Simulation summary

- BiNiSe in P2_13: r²SCAN, with independent particles k (film, λ = 193 nm) 1.99, thin-film refractive index (n) at λ = 193 nm 1.57, thickness for OD 3 at 193 nm 54 nm
- AgGa3As2Se2 in P-4m2: r²SCAN+rVV10 net spin moment 0.00 μ_B/atom
- MgAl2Si2O8 in P-1: r²SCAN+rVV10 bulk modulus B0 107 GPa
- Ti5Sn2 in R-3m, (11-20) slab: r2SCAN E_vac − EF 4.17 eV
- Ba2V3O9 in P2_1: r²SCAN+U mean atomic volume 14.9 Å^3/atom; vs measured: volume 14.70 Å³/atom (diffraction)
- Er6C3Te2 in P-3m1: r2SCAN ρ(300 K) 97.3 uOhm cm
- Ho3CuGeS7 in P63: HSE06 (remark: 4f levels left out) theoretical minimum vertical gap between the valence and conduction bands 2.77 eV, bandgap calculated with spin–orbit coupling (SOC) 2.76 eV
- NaGe2N3 in Cmc2_1: an optimally tuned hybrid (PBE-based, with a spin-orbit correction) theoretical direct–fundamental bandgap difference (optimally tuned hybrid functional) 0.12 eV